First-principles data

r²SCAN predicts that Hf5Zr5Pt6 (Amm2) (+1.5% biaxial strain in the (001) plane) has a cell volume per atom of 20 Å^3/atom.

PBEsol+SOC predicts that NbTa2 (P-3m1) (remark: doubtful: it includes the strain energy of another functional's geometry) has an E_form of 0.3 eV atom⁻¹.

r²SCAN gives RuIrSi4 (P4/mmm) a N(E) within ~0.2 eV of EF of 0.581 states/eV per atom.

In the lab, unstrained AlN (wurtzite, P63mc) shows a band gap of 6.2 eV (300 K, direct). GGA-PBEsol gives wurtzite AlN (P63mc) (+3% biaxial strain in the (0001) plane) a computed band gap of 3.5 eV.

Experimentally, ZrO2 (P21/c) has a density of 5.826 g/cm³ (baddeleyite) and a = 5.148, b = 5.203, c = 5.316 Å (on the paper's own axes). r²SCAN predicts that monoclinic zirconium dioxide (P2_1/c) has a volumetric mass density of 5.770 g/cm^3, a nearest-neighbor distance averaged over all atoms of 2.089 Å, a lattice parameter along the a axis of 5.156 Å, a length of lattice vector b of 5.229 Å, a lattice constant c of 5.333 Å and a conventional unit cell angle β of 99.39 deg.

PBE0@PBE gives bismuth antimonate (Cmmm) a computed minimum direct band gap of 3.519 eV.

r²SCAN gives Al5PAs3Sb (R3m) a lowest optical phonon frequency at Γ (imaginary shown as negative) of 47.99 cm⁻¹.

In the lab, unstrained RuSi (P213) shows a band gap of 0.26 eV (electrical transport). HSE06@PBE gives FeSi-type ruthenium monosilicide (+1.5% uniaxial strain along [111]) (remark: doubtful: the step to a band edge, which was taken from another method's bands, may not hold here) a computed minimum direct band gap of 0.390 eV.

PET-OMat-S+D3(BJ) (machine-learned potential) predicts that TiVO3 (R3c) (-1.6% biaxial strain in the (11-20) plane) has an energy relative to the unstrained structure of 4.352 meV atom⁻¹ and an average of the two in-plane principal stresses (tension taken as positive) of -4.189 GPa.

GGA-PBE predicts that Cr4GaAlC2 (P-6m2) (-1% biaxial strain in the (0001) plane) has a strain perpendicular to the (0001) plane of 0.665 %.

As measured, Si0.5Ge0.5 (alloy, amorphous) has an optical gap of 1.43 eV (film, hydrogenated a-Si,Ge:H, about 50 at.% Ge, magnetron sputtered, Tauc plot). PBE0@PBE predicts that zinc-blende SiGe (F-43m) has a computed band gap of 1.7 eV.

GGA-PBE gives CrTiCN (Pmmm) a cell volume per atom of 9 Å^3/atom.

In experiments on SnSe2 (P-3m1), the formation enthalpy is -124.7 kJ/mol (298 K). SevenNet-l3i5+D3(BJ) (machine-learned potential) gives tin diselenide (I-42d) an E_form of -0.3 eV atom⁻¹.

GGA-PBE gives Ni3Cu3Sn2 (Pm) a N(E) within ~0.2 eV of EF of 0.487 states/eV per atom.

r²SCAN gives 6R-calcium digermanide a K0 of 57 GPa.

GGA-PBE predicts that TaNb5N6 (Pmm2) (+1% uniaxial strain along [100]) has a lattice parameter along the a axis of 2.983 Å, a length of lattice vector b of 8.632 Å, a lattice constant c of 5.098 Å, a volumetric mass density of 9.229 g/cm^3, a nearest-neighbor distance averaged over all atoms of 2.227 Å and a shortest Ta–neighbor distance in the first coordination shell of 2.219 Å.

GGA-PBE gives tantala (Pmm2) (+2% biaxial strain in the (001) plane) an average electron effective mass of 0.56 m₀.

GGA-PBE gives SnSi7C8 (Pm) (+1.5% biaxial strain in the (001) plane) a directionally averaged hole effective mass (harmonic mean) of 0.673 m₀, an energy relative to the unstrained structure of 7.798 meV atom⁻¹ and an average of the two in-plane principal stresses (tension taken as positive) of 7.342 GPa.

GGA-PBEsol predicts that Ga3AlAs4 (I-42m) (+0.5% biaxial strain in the (100) plane) has an energy relative to the unstrained structure of 0.369 meV atom⁻¹ and an average of the two in-plane principal stresses (tension taken as positive) of 0.546 GPa.

WC gives Cd2SSe (P3m1) (+3% uniaxial strain along [0001]) a computed minimum direct band gap of 0.405 eV.

GGA-PBEsol predicts that CuPt-ordered InGaP2 (+3% biaxial strain in the (0001) plane, other dimensions held) has a nearest-neighbor distance averaged over all atoms of 2.442 Å, a shortest In–neighbor distance in the first coordination shell of 2.543 Å and a first-shell In bond distance (max.) of 2.571 Å.

SevenNet-l3i5+D3(BJ) (machine-learned potential) predicts that ZnSn3O4 (I4mm) (+1% uniaxial strain along [001]) has an energy relative to the unstrained structure of 0.150 meV atom⁻¹ and a uniaxial stress (+ tensile, − compressive) of 0.275 GPa.

When unstrained ZnGeP2 (I-42d) is measured, the band gap is 2.0 eV (single crystal, absorption edge and electroreflectance). HSE06@PBE predicts that chalcopyrite-type zinc germanium phosphide (+1.5% uniaxial strain along [001]) has a computed band gap of 1.9 eV.

GGA-PBE predicts that CaPt5 (P6/mmm) has a cell volume per atom of 19 Å^3/atom.

PET-OMat-S (machine-learned potential) predicts that Ni6GaSi2 (P-62m) has a Hill shear modulus of 74.64 GPa, a Young's modulus (Voigt–Reuss–Hill average) of 197.6 GPa, a C11 of 307.1 GPa, a C12 of 152.9 GPa, a C13 of 146.9 GPa and a C33 of 209.1 GPa.

GGA-PBEsol gives SnHgSeTe (R3m) a N(E) within ~0.2 eV of EF of 0.413 states/eV per atom and an average Fermi velocity of 7.571 10⁵ m/s.

HSE06@PBE gives germanium difluoride (P2_12_12_1) (+1.5% uniaxial strain along [001]) a computed minimum direct band gap of 5.582 eV.

LDA predicts that TiNbN2 (P4/mmm) has a N(E) within ~0.2 eV of EF of 0.483 states/eV per atom.

PET-OMat-S (machine-learned potential) gives Ga3AlN4 (P3m1) (-1.2% biaxial strain in the (10-10) plane) a cell volume per atom of 11 Å^3/atom.

HSE predicts that La2Sc2InGa2N7 (Imm2) has a computed band gap of 1.5 eV.

When BeCl2 (α) is measured, the formation enthalpy is -490.4 kJ/mol (298 K). PET-OMAD-S+D3(BJ) (machine-learned potential) gives BeCl2 (P-3m1) an E_form of -1.3 eV atom⁻¹.

HSE gives ScAlN2 (C2/m) (+2% biaxial strain in the (001) plane) a computed band gap of 1.8 eV.